Mg3Nb2S8 (C2/m)
functional: r2SCAN
mean atomic volume: 22.1 Å3/atom

Ti2SiMoC4 (P3m1), -3% biaxial strain in the (0001) plane, other dimensions held
functional: LDA
density of electronic states g(E) within roughly 0.4 eV on either side of the Fermi level: 0.367 states/eV per atom

MnCdAl2 (I4/mmm)
functional: PBEsol+SOC
remark: not the ground state
density of electronic states g(E) within roughly 0.2 eV on either side of the Fermi level: 0.433 states/eV per atom
highest spin magnetic moment among all atomic sites: 1.476 Bohr magnetons
magnitude of the largest atomic orbital magnetic moment: 0.028 Bohr magnetons

Zr3TaCr8 (R3m)
functional: r2SCAN
computed Eg: 0.00 eV

ordered In0.5Ga0.5Se (Imma)
functional: PBEsol
bulk modulus K: 59 GPa

Ti2HfVN4 (R3m), -1.5% biaxial strain in the (0001) plane
functional: MACE-MPA-0 (machine-learned potential)
strain energy Es: 5.505 meV per atom
direction-averaged in-plane stress σip (positive for tension): -5.906 GPa

SrRhIrGe2 (I-4m2)
functional: LDA
computed Eg: 0.00 eV

ScNbMnFe (P4_2/mmc), +4.5% biaxial strain in the (001) plane
functional: PBEsol+SOC
total magnetic moment per atom: 0.16 Bohr magnetons per atom

Ti8Ni3Ag (P4/mmm)
functional: r2SCAN
volumetric mass density: 6.104 g/cc
mean nearest-neighbour distance: 2.657 Å
cell parameter a: 2.983 Å
cell length c: 20.38 Å
average nearest-neighbor distance at the 8-coordinate Ni site: 2.602 Å

vacancy-ordered double perovskite Cs2HfBr6 (Fm-3m)
functional: DD-PBE0
computed Eg^dir: 5.700 eV

Ba2PbTiO6 (Fm-3m), +3% biaxial strain in the (001) plane, other dimensions held
functional: GLLB-SC
computed Eg^dir: 2.712 eV

SrTiP2O8 (P-3m1)
functional: LAK
mean atomic volume: 13.2 Å3/atom
measured: SrTiP2O8 (C2/c): volume 12.90 Å³/atom (293 K, diffraction)